When Li4AgBr5 in No. 139 is calculated with PET-MAD-S 1.6 (machine-learned potential), the single-crystal elastic constant C44 is 16.09 GPa.
We ran SevenNet-0 (machine-learned potential) on IrPtAl2 in No. 123 (+3% biaxial strain in the (001) plane) and found that its mean atomic volume is 14.3 Å³ per atom.
We ran optB88-vdW on germanium monosulfide (GeS) in No. 216 (remark: doubtful: it includes the strain energy of another functional's geometry) and found that its ΔHf is -0.08 eV atom⁻¹. Experimentally, GeS (Pnma) has a formation enthalpy of -69 kJ/mol (298 K).
We ran revTPSS on L12 Pt3Ga in No. 221 and found that its mean atomic volume is 14.7 Å³ per atom. In experiments on Pt3Ga (P4/mbm), the volume is 14.76 Å³/atom (diffraction).
When PbSiGe2 in No. 156 (+3.6% shear strain between [11-20] and [1-100]) is calculated with r²SCAN+rVV10 (remark: doubtful: it includes the strain energy of another functional's geometry), the E(ε) − E(0) is 3.598 meV atom⁻¹.
When In2AlP2As in P3m1 (at 6 GPa) is calculated with HSE06@PBE, the calculated electronic band gap is 1.59 eV.
We ran GGA-PBEsol on tantalum pentoxide (Ta2O5) in No. 59 (+3% uniaxial strain along [001]) and found that its lattice constant a is 3.834 Å, its unit cell dimension b is 12.91 Å, its cell length c is 3.983 Å, its crystallographic density Dx is 7.447 g cm⁻³, its mean distance to the closest neighbouring atom is 1.888 Å and its shortest Ta–X distance (X in the first shell) is 1.834 Å. As measured, unstrained Ta2O5 (phase not stated) has a density of 8.2 g/cm³ (given as specific gravity).
We ran optB88-vdW on ordered Ge1.5Si1.5N4 in No. 174 (+1% biaxial strain in the (0001) plane) and found that its E(ε) − E(0) is 3.384 meV atom⁻¹ and its mean biaxial stress (tension positive) is 4.498 GPa.